Ni5Pr (P6/mmm, no. 191), +0.8% biaxial strain in the (0001) plane | PBEsol+SOC (remark: doubtful: the cells may differ in a second way, such as a distortion that only some of them made, so their differences needn't come from the stated change) | density of electronic states g(E) within roughly 0.2 eV on either side of the Fermi level 2.105 states/eV per atom
ordered Cd0.5Hg0.5SiP2 (I-4, no. 82), on the lattice of MgHgSi2P4 | r2SCAN | electron band mass 0.32 m₀
In3O6V (R3, no. 146), spins ferromagnetic | PBEsol | V/N 12.0 Å³ per atom
As6Ga7Sb (R3m, no. 160) | PET-OMat-S (machine-learned potential) | elastic stiffness constant C44 32.69 GPa | Hill-averaged Poisson ratio 0.235 | empirically estimated Vickers hardness 5.496 GPa | aggregate compressional wave velocity V_P 4.543 km s⁻¹ | polycrystalline transverse sound velocity 2.674 km s⁻¹ | Debye temperature Θ_D from the average sound velocity 303.0 K
BaPb2 (P6/mmm) | OFR2 | V/N 37.8 Å³ per atom
La4PS7 (P-4m2, no. 115) | r2SCAN | formation energy from the elements -1.98 eV atom⁻¹
AlBaO4Y (I4mm, no. 107) | PBEsol | bulk modulus B 123 GPa
Co2CrNPt (P4/mmm, no. 123) | SevenNet-l3i5 (machine-learned potential) | V/N 11.1 Å³ per atom
LaO4P (I41/a, no. 88) | MACE-MPA-0 (machine-learned potential) | formation energy from the elements -3.17 eV atom⁻¹ [experiment: LaO4P (monoclinic, P21/c): formation enthalpy -1912.5 kJ/mol (298 K)]
Co2Lu2Mg3Y2 (C2/m, no. 12), C2/m order with 42% unlike pairs | HSE06 | computed bandgap energy 0.00 eV
Ag2Se2SiTe2Zn (C2, no. 5) | r2SCAN | formation energy from the elements -0.31 eV atom⁻¹
PTa2 (Pnma, no. 62) | AM05 (remark: doubtful: it includes the strain energy of another functional's geometry) | formation energy from the elements -0.76 eV atom⁻¹
CoCu2I4 (Fmm2, no. 42), +1.5% biaxial strain in the (001) plane | r2SCAN | threshold energy for strong absorption (10 per micrometer) 1.295 eV | reflectance R at λ = 589 nm 14.96 % | index of refraction at 589 nm 2.082 | imaginary refractive index (589 nm) 0.542 | index of refraction at 193 nm 2.540 | imaginary refractive index (193 nm) 1.113
N4Ru2VW (P3m1, no. 156) | r2SCAN | V/N 9.7 Å³ per atom
Cr3Hf2N6Nb (P3m1, no. 156) | PBEsol | formation energy from the elements -1.12 eV atom⁻¹
ordered Ga0.25Al0.75Sb0.25P0.25As0.5 (Imm2, no. 44), Imm2 order with 50% unlike pairs | HSE06 | computed bandgap energy 1.23 eV
Al2Ga3N6Sc (C222, no. 21) | PET-OMAD-S (machine-learned potential) | V/N 11.5 Å³ per atom
BiPd5 (Cmme, no. 67) | mBEEF | density of electronic states g(E) within roughly 0.4 eV on either side of the Fermi level 0.730 states/eV per atom
Ag2BaMgO8V2 (P-3, no. 147), +1.6% uniaxial strain along [0001], other dimensions held | r2SCAN | E_strain 1.018 meV atom⁻¹ | tension-positive uniaxial stress 1.881 GPa
MnS2Zn (P3m1, no. 156), spins alternating (0001) planes | HSE06 | magnetization M 0.00 μ_B/atom
calcite-type CMgO3 | PBEsol | directionally averaged hole effective mass (harmonic mean) 2.935 m₀
GeO6Si2 (C222, no. 21), -1.6% biaxial strain in the (001) plane | r2SCAN (remark: doubtful) | directionally averaged hole effective mass (harmonic mean) 2.495 m₀
Mg4Zn3O7 (R-3m), at 8 GPa | HSEsol | computed bandgap energy 4.44 eV
ordered Hg0.6Zn0.4Se0.4Te0.6 (Imm2, no. 44) | AM05 (remark: doubtful: it includes the strain energy of another functional's geometry) | formation energy from the elements -0.30 eV atom⁻¹
CrGa2As2 (Ibam), on the lattice of CrGa2Sb2 | PBEsol | magnetization M 0.39 μ_B/atom
ordered GaP0.5As0.5 (Cm, no. 8), +3% biaxial strain in the (010) plane, other dimensions held | GW (G₀W₀@r2SCAN) | computed bandgap energy 1.53 eV [experiment: unstrained GaP0.5As0.5 (alloy, F-43m): band gap 2.0 eV (300 K)]
calcium titanate-type Al2MgO4 | PET-MAD-S 1.6 (machine-learned potential) | V/N 8.5 Å³ per atom [experiment: Al2MgO4 (Fd-3m): volume 9.87 Å³/atom (diffraction)]
AlInMgSe4 (I-4, no. 82) | SevenNet-0 (machine-learned potential) | bulk modulus B 27 GPa
Li2O3Ta (C2/m, no. 12), C2/m order | PBEsol | formation energy from the elements -2.45 eV atom⁻¹
Cl3F3SiSn (C2/m, no. 12) | r2SCAN+rVV10 | V/N 22.9 Å³ per atom
InGaNSb (P3m1), on the lattice of InAlNSb | vdW-DF3-opt1 (remark: doubtful: the k-mesh, or the interpolation on it, may be too coarse) | density of electronic states g(E) within roughly 0.2 eV on either side of the Fermi level 0.274 states/eV per atom
AgAl4Ba2Pd3 (P-4m2, no. 115) | PET-OMAD-S (machine-learned potential) | bulk modulus B 71 GPa